Simulation summary

According to RPBE, spinel Ge<sub>3</sub>N<sub>4</sub> has an elastic tensor component C<sub>33</sub> of 328 GPa, an elastic tensor component C<sub>44</sub> of 205 GPa and an elastic tensor component C<sub>66</sub> of 205 GPa. At the B3LYP level, linnaeite (Co<sub>3</sub>S<sub>4</sub>) shows a unit-cell parameter a of 9.699 angstrom. Measurements on it find a = 9.401 Å (linnaeite, spinel type, 298 K, X-ray diffraction). At the r2SCAN, harmonic level, BiCu3S3 [P212121] shows a highest Γ-point phonon frequency including LO-TO splitting of 346 cm-1. At the AM05 level, beta-HfB<sub>2</sub>O<sub>5</sub> shows an elastic tensor component C<sub>33</sub> of 443 GPa, an elastic tensor component C<sub>44</sub> of 151 GPa and an elastic tensor component C<sub>66</sub> of 130 GPa. According to BEEF-vdW, monoclinic Cu<sub>2</sub>GeS<sub>3</sub> has a shear modulus (isotropic average) of 30.9 GPa, an aggregate Young's modulus of 79.7 GPa, a Poisson's ratio of a randomly oriented polycrystal of 0.292, an elastic tensor component C<sub>11</sub> of 117 GPa, an elastic tensor component C<sub>12</sub> of 42.4 GPa and an elastic tensor component C<sub>13</sub> of 35.1 GPa. At the rVV10 level, the potassium lead chloride KPb<sub>2</sub>Cl<sub>5</sub> [P2<sub>1</sub>/c, no. 14] (remark: without LO-TO splitting) shows a highest phonon wavenumber at q = 0 (without LO–TO splitting) of 212 cm-1. According to B3LYP, t-Na<sub>3</sub>PS<sub>4</sub> has a highest Γ-point phonon frequency including LO-TO splitting of 553 cm-1. At the revPBE level, the gadolinium vanadium oxide GdVO<sub>4</sub> [I4<sub>1</sub>/amd, no. 141] (remark: in its own antiferromagnetic order) shows a net magnetization of 0.00 μB/atom. At the optB88-vdW level, chalcopyrite InAgSe<sub>2</sub> shows a unit-cell parameter a of 6.191 angstrom and a c lattice constant of 11.985 angstrom. As measured, InAgSe2 (I-42d) has a = 6.102, c = 11.69 Å (chalcopyrite, 298 K). According to optB88-vdW, calcite (CaCO<sub>3</sub>) has a unit-cell parameter a of 5.021 angstrom and a c lattice constant of 16.867 angstrom. In experiments on CaCO3 (R-3c), a = 4.989, c = 17.044 Å (calcite, powder, 300 K, energy-dispersive XRD). According to MACE-MPA-0 (a learned potential that was trained on PBE), at its own relaxed structure and not DFT's, Pd2TiIn [Fm-3m] has a formation energy of -0.58 eV atom⁻¹. According to vdW-DF3-opt2, Li2B4O7 [I41cd] has a V/N of 8.9 Å³/atom. In the lab, Li2B4O7 (I41cd) shows a volume of 8.85 Å³/atom (diffraction). According to LDA, rock salt NaCl [Fm-3m, no. 225] has a formation energy of -1.98 eV atom⁻¹. Experimentally, it has a formation enthalpy of -411 kJ/mol, or -2.13 eV/atom (298 K, bomb calorimetry). According to AM05, antifluorite Rb<sub>2</sub>O [Fm-3m, no. 225] has a calculated minimum direct band gap of 2.19 eV. At the PBE0 level, Tl<sub>2</sub>TeI<sub>6</sub> [P2<sub>1</sub>/c, no. 14] shows a unit-cell parameter a of 7.940 angstrom, a b of 8.756 angstrom, a c lattice constant of 13.724 angstrom and a ∠(a, c) of 124.59 deg. In experiments on it, a = 7.765, b = 8.174, c = 13.756 Å (X-ray powder diffraction, on the paper's own axes). At the vdW-DF-cx level, pyrite-type RhSe<sub>2</sub> shows a V/N of 18.2 Å³/atom. In the lab, it shows a volume of 17.84 Å³/atom (diffraction).